Formula	Symmetry	experiment	Method	Bulk modulus [GPa]
NbMn2	I4/mmm	-	r2SCAN+rVV10	111
ZrWC2	R-3m	-	r²SCAN	306
Ti2WMn2C2	I4/mmm	-	GGA-PBEsol	243
LiYZrON2	Imm2	-	r2SCAN+rVV10	150
Mg4Cd2Pb3	Immm	-	r²SCAN	40
Tl4SnS3	P21/c	-	r2SCAN+rVV10	25
Mn2PdAu	I4/mmm	-	r²SCAN	133
TlCuFe2Se2S2	C2/m	-	r²SCAN	26
ThCr2Si2-type BaCo2As2	I4/mmm	-	r²SCAN	71
ZnNiRuO4	Imm2	-	r2SCAN+U	183
CsFeSe2	C2/c	-	r²SCAN	23
Ba3Sn4Ge2	P3m1	-	r²SCAN	40
Rb2PbSn	C2/c	-	r2SCAN+rVV10	13
Na9Tl3NiCo7W6O32	P1	-	r2SCAN+U	54
LuFeAl2	Cmcm	-	r²SCAN	95
Mn2Fe2AlB4	Immm	-	GGA-PBEsol	248
Ti2Ta4VCr11	P-3m1	-	r²SCAN	240
scheelite-type CaMoO4	I41/a	bulk modulus 83 GPa	r²SCAN	85
RbHg2Cd2As3	Pmmm	-	r2SCAN+rVV10	33
ZrNbMoMn3	P63mc	-	r²SCAN	128
CaPb2Cd5O8	I4/mmm	-	r²SCAN	127
Mg2ZrSe4	Cmmm	-	r2SCAN+rVV10	51
Ni2VGe	P63/mmc	-	r²SCAN	176
Ca4Ni3CoSi8O24	P2	-	r2SCAN+U	124
orthorhombic MnP	-	bulk modulus 116 GPa (MnP-type orthorhombic, high-pressure diffraction)	r²SCAN	107
Zr3Ta2N4	P63/mmc	-	GGA-PBEsol	276
ZrBe3	R-3m	-	r²SCAN	119
Mn3SnC	Pm-3m	-	r²SCAN	94
HfNb3BiS	P4mm	-	r²SCAN	98
YAlB4	P4/mmm	-	r²SCAN	169
Li3CaCuTe3	R3m	-	r2SCAN+rVV10	39
Ti2RuO6	Cmmm	-	r2SCAN+U	241